Simulation summary

Ni2SeO (P4/mmm)
functional: PW91
net moment: 0.3 μB/atom

hexagonal hafnium orthosilicate (HfSiO<sub>4</sub>) (P-6m2), ε<sub>biax</sub> = -4.5% in the (0001) plane, all other strains zero
functional: DFT-PBEsol
mean distance to the nearest neighbour: 1.649 Å
shortest distance from Hf to its first shell of neighbours: 1.862 Å
longest distance from Hf to its first shell of neighbours: 1.885 Å

SnGe (F-43m)
functional: DFT-PBEsol
remark: doubtful
density of states within about 0.2 eV of the Fermi level: 0.036 states/eV per atom

quadruple perovskite Cu<sub>3</sub>Mn<sub>4</sub>GdO<sub>12</sub>
functional: PBE+U
lattice constant a: 7.429 Å

rhombohedral ordered Sc<sub>0.6</sub>In<sub>0.4</sub>N (R-3m), uniaxial [0001] strain of +2%, laterally clamped
functional: PET-OMAD-S+D3(BJ) (machine-learned potential)
energy relative to the unstrained cell: 5.258 meV/atom
uniaxial stress, positive in tension: 7.319 GPa

Al<sub>6</sub>Se<sub>5</sub>S, nanosheet
functional: DFT-PBEsol
mean distance to the nearest neighbour: 2.404 Å
height between the outermost atoms: 4.975 Å
lattice constant a: 6.392 Å
mean distance from the Al site to its 4 nearest neighbours: 2.465 Å

Cs2FeGaS4 (C2), -1.5% biaxial strain in the (001) plane
functional: SevenNet-l3i5 (machine-learned potential)
energy relative to the unstrained cell: 1.136 meV/atom
mean in-plane stress, positive in tension: -0.392 GPa

rhombohedral ordered InP<sub>0.5</sub>As<sub>0.5</sub> (R3m)
functional: r2SCAN+D3(BJ)
hole mass (harmonic mean over directions): 0.103 m_e
shear modulus (Hill average): 31.60 GPa
Young's modulus (Hill average): 81.60 GPa
elastic constant C11: 114.3 GPa
elastic constant C12: 43.95 GPa

hexagonal ReTi<sub>2</sub>WS<sub>8</sub> (P-6m2)
functional: DFT-PBE
remark: doubtful: the average over energy may be far from the value at the Fermi level itself, and can even change the other way
density of states within about 0.4 eV of the Fermi level: 0.366 states/eV per atom
spin polarisation near the Fermi level: 10.86 %

MnFePt6 (P4/mmm)
functional: PET-OMat-S (machine-learned potential)
shear modulus (Hill average): 77.44 GPa
Young's modulus (Hill average): 205.1 GPa
elastic constant C11: 263.2 GPa
elastic constant C12: 160.8 GPa
elastic constant C13: 159.5 GPa
elastic constant C33: 261.5 GPa

monoclinic Ta<sub>2</sub>ScLaO<sub>8</sub> (Cm), (001) biaxial strain, ε = +0.75%
functional: MACE-MPA-0+D3(BJ) (machine-learned potential)
energy relative to the unstrained cell: 1.129 meV/atom
mean in-plane stress, positive in tension: 1.775 GPa

o-hafnium dioxide (Pca2<sub>1</sub>), at p = 8 GPa
functional: DFT (r2SCAN)
remark: doubtful: it includes the strain energy of another functional's geometry
enthalpy relative to the P42/nmc structure: -25.02 meV/atom

tetragonal ZnSnO<sub>2</sub> (P4mm), at p = 4 GPa
functional: PBE+D3(BJ)
theoretical band gap: 1.0 eV

trigonal Pb<sub>2</sub>ZrBa<sub>3</sub>O<sub>9</sub> (P-3m1)
functional: DFT (r2SCAN)
energy of formation: -2.5 eV/atom

orthorhombic Zn<sub>3</sub>CdS<sub>2</sub>Te<sub>2</sub> (Cmm2), (010) biaxial strain, ε = -1%
functional: HSE06@PBE
theoretical band gap: 1.5 eV

trigonal HfGe<sub>2</sub>SiO<sub>8</sub> (P3m1)
functional: DFT-PBEsol
remark: doubtful
hole mass (harmonic mean over directions): 1.886 m_e

orthorhombic potassium niobium oxide, starting from the Pm structure
functional: DFT-PBE
density: 4.452 g/cm³
mean distance to the nearest neighbour: 2.076 Å
lattice constant a: 3.983 Å
lattice constant b: 5.789 Å
lattice constant c: 5.824 Å
shortest distance from Nb to another atom: 1.871 Å
measured: density = 4.62 g/cm³ (distorted perovskite), a = 3.971, b = 5.697, c = 5.72 Å (diffraction, on the paper's own axes)

1T-germanium diselenide (P-3m1), same cell size and shape as SnSe<sub>2</sub>
functional: DFT-PBE
remark: doubtful
density of states within about 0.2 eV of the Fermi level: 0.294 states/eV per atom

monoclinic Nb<sub>2</sub>Se<sub>3</sub> (P2<sub>1</sub>/m)
functional: SevenNet-0 (machine-learned potential)
volume: 21 Å³/atom
measured: volume = 20.02 Å³/atom (diffraction)

Hf2SiGe (Pmmm)
functional: PET-OMAD-S (machine-learned potential)
volume: 18 Å³/atom

MgCdZnO3 (P3m1), +4.5% uniaxial strain along [0001], other dimensions held
functional: DFT (r2SCAN)
theoretical band gap: 0.8 eV

L12 Nb<sub>3</sub>Si
functional: DFT (r2SCAN)
volume: 17 Å³/atom
measured: volume = 18.79 Å³/atom (diffraction)

LiSbTe2 (R-3m)
functional: HSE06@PBE
theoretical smallest direct gap: 1.094 eV

trigonal Be<sub>2</sub>CaCS (P3m1), (0001) biaxial strain, ε = +1.2%
functional: SevenNet-l3i5 (machine-learned potential)
volume: 13 Å³/atom

rhombohedral Fe<sub>3</sub>InO<sub>6</sub> (R3), (0001) biaxial strain, ε = +1.5%
functional: DFT-PBEsol
theoretical band gap: 0.5 eV

CsCl-type AuMn, (111) biaxial strain, ε = +3%
functional: WC
net moment: 0.0 μB/atom

rock salt lanthanum monotelluride (Fm-3m), (110) biaxial strain, ε = +0.75%
functional: WC
volume: 33 Å³/atom
measured: unstrained LaTe (Fm-3m): volume = 32.91 Å³/atom (diffraction)

orthorhombic Mn<sub>2</sub>Na<sub>3</sub>O<sub>4</sub> (Fddd)
functional: PBE+U
net moment: 1.0 μB/atom

orthorhombic MoTaCN (Pmm2)
functional: DFT-PBEsol
density of states within about 0.2 eV of the Fermi level: 0.112 states/eV per atom

Ge<sub>3</sub>Si<sub>3</sub>P<sub>4</sub>As<sub>2</sub>, nanosheet, strained +4% along both in-plane axes
functional: DFT-PBE
ionization energy: 5.4 eV

orthorhombic WVZr (Imma)
functional: DFT-PBEsol
volume: 17 Å³/atom

tetragonal RuCo (P4/nmm)
functional: DFT-PBEsol
density: 11.18 g/cm³
mean distance to the nearest neighbour: 2.490 Å
lattice constant a: 2.600 Å
lattice constant c: 7.031 Å
mean distance from the Ru site to its 12 nearest neighbours: 2.599 Å